First-principles data

| crystal | space group | system | method | remark | result | experiment |
|---|---|---|---|---|---|---|
| ZrTa2N4 | Cmcm | As substituting for N (next to 4 Ta), 4.17% As | r2SCAN | - | lattice constant a 3.091 Å; lattice constant b 10.35 Å; lattice constant c 10.07 Å; mean distance from the doped site to its 4 nearest neighbours 2.450 Å; change in volume per atom 2.832 % | - |
| ordered PbS0.375Se0.5Te0.125 | P4/mmm, No. 123 | chlorine at the selenium position (site 2 of 2), 1/8 substitution | r2SCAN | - | lattice constant a 4.370 Å; lattice constant c 24.53 Å; mean distance from the doped site to its 6 nearest neighbours 3.116 Å; change in volume per atom 0.304 % | - |
| CsCrI3 (cesium chromium triiodide) | Pbcn, No. 60 | selenium at the iodine position (site 1 of 2), 1/24 substitution | PBEsol | - | lattice constant a 7.923 Å; lattice constant b 13.81 Å; lattice constant c 6.666 Å; mean distance from the doped site to its 2 nearest neighbours 2.426 Å; change in volume per atom -0.878 % | - |
| Ca3WO6 (tricalcium tungstate) | R-3, No. 148 | vanadium at the tungsten position (site 1 of 2), 1/4 substitution | r2SCAN | - | lattice constant a 9.361 Å; lattice constant c 10.86 Å; mean distance from the doped site to its 6 nearest neighbours 1.879 Å; change in volume per atom -0.896 % | - |
| Sn2YMg | P4/mmm, No. 123 | lithium at the magnesium position, 1/8 substitution | r2SCAN | - | lattice constant a 4.765 Å; lattice constant c 4.329 Å; mean distance from the doped site to its 12 nearest neighbours 3.250 Å; change in volume per atom -0.379 % | - |
| ordered Mg0.75Zn0.25S | P-43m, No. 215 | - | r2SCAN | - | lattice constant a 5.594 Å | - |
| TiAgAl3 | P3m1 | - | r2SCAN | - | lattice constant a 4.331 Å; lattice constant c 5.548 Å; density 4.361 g/cm³; mean distance to the nearest neighbour 2.631 Å; mean distance from Ag to its 11 nearest neighbours 2.782 Å | - |
| Ti2CaO4 | Cmcm, No. 63 | selenium at the oxygen position (next to 2 Ca and 3 Ti), 1/24 substitution | r2SCAN | - | lattice constant a 3.107 Å; lattice constant b 9.795 Å; lattice constant c 10.22 Å; mean distance from the doped site to its 5 nearest neighbours 2.483 Å; change in volume per atom 4.017 % | - |
| Al4Cu4WTa3 | Cm, No. 8 | - | r2SCAN | - | lattice constant a 8.461 Å; lattice constant b 5.001 Å; lattice constant c 7.989 Å; β of the conventional cell 90.01 ° | - |
| NiPtY | P31m, No. 157 | cobalt at the nickel position (next to 6 Pt and 3 Y), 1/9 substitution | PBEsol | - | lattice constant a 6.764 Å; lattice constant c 3.867 Å; mean distance from the doped site to its 9 nearest neighbours 2.590 Å; change in volume per atom -0.032 % | - |
| Zr3YN4 | Pm-3m, No. 221 | tantalum at the zirconium position, 1/12 substitution | r2SCAN | - | lattice constant a 4.638 Å; mean distance from the doped site to its 6 nearest neighbours 2.273 Å; change in volume per atom -0.916 % | - |
| Zr4CuC2N | R-3m | - | r2SCAN | - | lattice constant a 3.317 Å; lattice constant c 35.75 Å | - |
| Sn2AuPd9 | P4/mmm, No. 123 | - | r2SCAN | - | lattice constant a 4.012 Å; lattice constant c 11.82 Å | - |
| FeCoAl2 | Pmma | Ga substituting for Al (next to 2 Co and 6 Fe), 1 in 16 | r2SCAN | doubtful: the cells may be in different spin or electronic states, so their differences needn't come from the stated change | lattice constant a 4.076 Å; lattice constant b 2.817 Å; lattice constant c 8.159 Å; mean distance from the doped site to its 8 nearest neighbours 2.463 Å; change in volume per atom 2.450 % | - |
| OsLi4H6 | R-3c, No. 167 | rhenium at the osmium position, 1/4 substitution | r2SCAN | - | lattice constant a 8.188 Å; lattice constant c 10.06 Å; mean distance from the doped site to its 6 nearest neighbours 1.771 Å; change in volume per atom -0.523 % | - |
| ordered TaW0.5Mo1.5N2 | P4mm, No. 99 | - | r2SCAN | - | lattice constant a 3.015 Å; lattice constant c 12.58 Å; density 12.92 g/cm³; mean distance to the nearest neighbour 2.166 Å; shortest distance between two atoms 2.163 Å | - |
| InIr2Ca2 | - | (100) slab, with a thickness of about 10 Å, orientation given in the ordered crystal's own axes | PBEsol | - | lattice constant a 4.531 Å; lattice constant b 6.863 Å; mean distance to the nearest neighbour 2.668 Å; height between the outermost atoms 9.423 Å | - |
| InCdSbSe | R3m, No. 160 | zinc at the cadmium position, 1/7 substitution | r2SCAN | - | lattice constant a 4.496 Å; lattice constant c 21.73 Å; mean distance from the doped site to its 4 nearest neighbours 2.586 Å; change in volume per atom -1.419 % | - |
| In2GaAl3N6 | R3 | P substituting for N (site 2 of 4), 1 in 24 | r2SCAN | - | lattice constant a 5.691 Å; lattice constant c 16.12 Å; mean distance from the doped site to its 4 nearest neighbours 2.280 Å; change in volume per atom 2.663 % | - |
| 2H-BaNiO3 | P63/mmc | Mn substituting for Ni, 1 in 12 | r2SCAN | - | lattice constant a 5.655 Å; lattice constant c 4.783 Å; mean distance from the doped site to its 6 nearest neighbours 1.893 Å; change in volume per atom 0.299 % | - |
| ilmenite nickel titanate | - | phosphorus at the titanium position, 1/8 substitution | r2SCAN | not the ground state | lattice constant a 4.990 Å; lattice constant c 13.71 Å; mean distance from the doped site to its 6 nearest neighbours 1.750 Å; change in volume per atom -1.475 % | - |
| UTi2O6 | C2/m | - | PBEsol | - | lattice constant a 9.901 Å; lattice constant b 3.728 Å; lattice constant c 6.826 Å; density 6.543 g/cm³; mean distance to the nearest neighbour 1.931 Å; β of the conventional cell 120.0 ° | a = 9.812, b = 3.77, c = 6.925 Å (brannerite (monoclinic), powder, diffraction, on the paper's own axes), density = 6.35 g/cm³ (brannerite, single crystal) |
| NiFeCaSi2 | I-4m2, No. 119 | zinc at the iron position, 1/5 substitution | r2SCAN | - | lattice constant a 3.926 Å; lattice constant c 9.869 Å; mean distance from the doped site to its 4 nearest neighbours 2.416 Å; change in volume per atom 1.606 % | - |
| MgBaAsF | - | (100) slab, with a thickness of about 11 Å, orientation given in the ordered crystal's own axes | PBEsol | - | lattice constant a 4.364 Å; lattice constant b 9.466 Å; mean distance to the nearest neighbour 2.573 Å; height between the outermost atoms 8.768 Å | - |